{"compound": "monoclinic rubidium thallium indium bromide Rb2TlInBr4", "space_group": "P2/m", "method": "DFT (PBEsol)", "lowest q = 0 optical phonon frequency ν_opt (minus sign if imaginary) [1/cm]": 20.42, "ε∞ (isotropic average)": 3.654, "mean long-wavelength refractive index": 1.911}
{"compound": "rhombohedral ordered Rb2Se0.5Te0.5", "space_group": "R-3m", "system": "under biaxial strain of -3.6% in the (11-20) plane", "method": "DFT (r2SCAN)", "lattice parameter c [Å]": 27.72, "volumetric mass density [g/cm³]": 3.307, "average distance from each atom to its closest neighbor [Å]": 3.435, "minimum first-shell coordination distance d_min of Se [Å]": 3.383, "distance from Se to its farthest first-shell neighbor [Å]": 3.578, "out-of-plane strain ε⊥ for the (11-20) orientation [%]": 3.527}
{"compound": "cassiterite (SnO2)", "system": "strained +3% in shear between [001] and [110]", "experiment": "unstrained SnO2 (P42/mnm): electron mobility 240 cm²/(V s) (single crystal, 295 K, Hall mobility, Hall effect)", "method": "PBEsol on HSE06 bands with spin–orbit coupling", "mean mobility of electrons over crystal directions at 300 K [cm²/(V s)]": 372.8}
{"compound": "trigonal Bi4Sb2S3", "space_group": "P-3m1", "system": "under biaxial strain of +1.5% in the (0001) plane", "method": "HSE06+D3", "out-of-plane strain ε⊥ for the (0001) orientation [%]": -1.529}